Computed values

Task: estimate the optB88-vdW result for In substituting for Mg in Mg2Sn2P3As (C2) (1 in 12).
Answer: calculated widest gap near the Fermi level 0.895 eV and calculated gap between filled and empty levels 0.000 eV

Q: What does MACE-MPA-0 (machine-learned potential) give for KO₃Ru (P2₁/c)?
A: The volume is 20.1 Å³/atom.

Task: estimate the HSE12s result for an atomically thin sheet of SnS₂ (tin disulfide) (R3̄m) (3 ML).
Answer: ionization energy 7.46 eV
In experiments on SnS2 (P-3m1), the ionisation energy is 6.44 eV (single crystal, 300 K, slight surface contamination, possible band bending, XPS).

Task: estimate the DFT (r2SCAN) result for a Cs-for-Ba substitution in Ba₂HfO₆Ta (Fm3̄m) (substitution level 1/8).
Answer: substitution energy 1.45 eV

Task: estimate the hybrid DFT (HSE06) result for a Zn-for-Al substitution in AlNb₆Pt (Pm3̄) (substitution level 1/4).
Answer: density of states within about 0.4 eV of the Fermi level 0.901 states/eV per atom

Task: estimate the SG4 result for In₃Pt₂Sr(110) (Cmcm) (slab thickness = 13.5 Å).
Answer: work function 2.51 eV

Task: estimate the DFT-PBEsol result for the (101) surface of VCr4Al (P4/mmm) (10.9 Å film).
Answer: mean distance to the nearest neighbour 2.357 Å, distance between the film's outermost nuclei 9.590 Å and shortest distance between two atoms 2.140 Å

Q: What does hybrid DFT (HSE06) give for AlInTe₃(010) (Cc) (slab thickness = 12.9 Å)?
A: The surface energy is 0.30 J/m2.

Q: What does LAK give for Ga substituting for Zn (14-fold site) in Rh3NiZn4 (P4/mmm) (25% Ga)?
A: The density of states within about 0.4 eV of the Fermi level is 0.441 states/eV per atom.

Q: What does DFT (r2SCAN) give for Co₂NiSi₃(101̄0) (P3̄m1) (slab thickness = 13.5 Å)?
A: The surface energy is 1.27 J/m2.

Task: estimate the DFT (LDA) result for Al₂TiV (P4/mmm).
Answer: density of states within about 0.2 eV of the Fermi level 0.750 states/eV per atom and mean Fermi velocity 3.175 10⁵ m/s

Task: estimate the SevenNet-0 (machine-learned potential) result for ordered In₂BiSe₀.₅S₃.₅ (Cm).
Answer: bulk modulus 49 GPa

Task: estimate the DFT (LDA) result for neutral Si on the Sn site in ordered Ge₀.₅Si₂Sn₀.₅C₂ (I4̄) (periodic cell with 40 atoms).
Answer: calculated widest gap near the Fermi level 0.979 eV and calculated gap between filled and empty levels 0.979 eV

Q: What does HISS give for Bi substituting for Ge in Cu2Sb-type MnAlGe (P4/nmm) (1 in 8)?
A: The density of states within about 0.4 eV of the Fermi level is 0.280 states/eV per atom, the spin polarisation near the Fermi level is -13.04 %, the net spin moment of the cell is 30.7 μB and the largest spin moment on one atom is 4.151 μB.

Q: What does WC give for Hf8W4Al11Sn (C2/m)?
A: The density of states within about 0.4 eV of the Fermi level is 0.626 states/eV per atom.

Q: What does DFT (r2SCAN) give for an Al-for-Si substitution (site 2 of 2) in C₅Nb₂Si₂Zr (P3m1) (substitution level 1/8)?
A: The lattice constant a is 3.310 Å, the lattice constant c is 13.87 Å, the mean distance from the doped site to its 4 nearest neighbours is 2.064 Å and the change in volume per atom is 0.779 %.

Q: What does AK13 give for a Ni-for-Zn substitution in ZnSe (zinc selenide) (25% Ni-doped)?
A: The net spin moment of the cell is 2 μB and the largest spin moment on one atom is 1.308 μB.

Q: What does vdW-DF give for Pd₃S₈V₂ (P3̄m1)?
A: The hole mass (harmonic mean over directions) is 1.279 m_e.

Q: What does HSEsol give for O₄Ti₂V(100) (Fdd2) (slab thickness = 4.7 Å)?
A: The largest spin moment on one atom is 1.305 μB.

Q: What does DFT-PBEsol give for AlFe₃V₂(110) (P4/mmm) (slab thickness = 8.0 Å)?
A: The mean distance to the nearest neighbour is 2.347 Å, the distance between the film's outermost nuclei is 6.387 Å and the shortest distance between two atoms is 2.236 Å.

Q: What does DFT (r2SCAN) give for AlCaPdSi₂ (I4̄m2)?
A: The density of states within about 0.4 eV of the Fermi level is 0.200 states/eV per atom.

Q: What does MACE-MPA-0 (machine-learned potential) give for the (101) surface of Zr3Ti2Ag (P4/mmm) (11.9 Å film)?
A: The surface energy is 1.52 J/m2.

Task: estimate the rev-vdW-DF2 result for a Si-for-Sb substitution in RhSbZn (F4̄3m) (substitution level 1/8).
Answer: density of states within about 0.4 eV of the Fermi level 0.548 states/eV per atom

Q: What does DFT (LDA) give for GeIrMgRu (F4̄3m)?
A: The calculated band gap is 0.00 eV.

Q: What does DFT-PBEsol give for a neutral Ge vacancy in AuGe₂In₃Sr₃ (P31m) (27-site supercell, all Δμ = 0 relative to the elemental phases)?
A: The formation energy is 1.16 eV.

Task: estimate the DFT (r2SCAN) result for ordered Nb₀.₅Ta₀.₅GeSb (P4mm).
Answer: volume 19.1 Å³/atom

Task: estimate the DFT (r2SCAN) result for Ba₂PdSe(112̄0) (R3̄m) (slab thickness = 4.6 Å).
Answer: surface energy 0.51 J/m2

Q: What does hybrid DFT (HSE06) give for a sheet of PtTa2Se6?
A: The density of states within about 0.4 eV of the Fermi level is 0.134 states/eV per atom.

Task: estimate the MS-B86bl result for LuO₂Sc(112̄0) (R3̄m) (slab thickness = 3.5 Å) (remark: doubtful: it includes the strain energy of another functional's geometry).
Answer: surface energy 0.94 J/m2

Task: estimate the MACE-MPA-0 (machine-learned potential) result for Br₂ORb₄ (I4/mmm).
Answer: volume 37.7 Å³/atom
Experiment gives it a volume of 36.52 Å³/atom (diffraction).

Task: estimate the DFT (r2SCAN) result for a neutral H interstitial in Sr3AlO (Pm-3m) (40-atom cell, from the pure elements).
Answer: formation energy -0.69 eV

Task: estimate the sX-LDA result for a (11-20) film of RbBS2 (about 8 Å thick, with Na for the outermost Rb).
Answer: calculated band gap 3.51 eV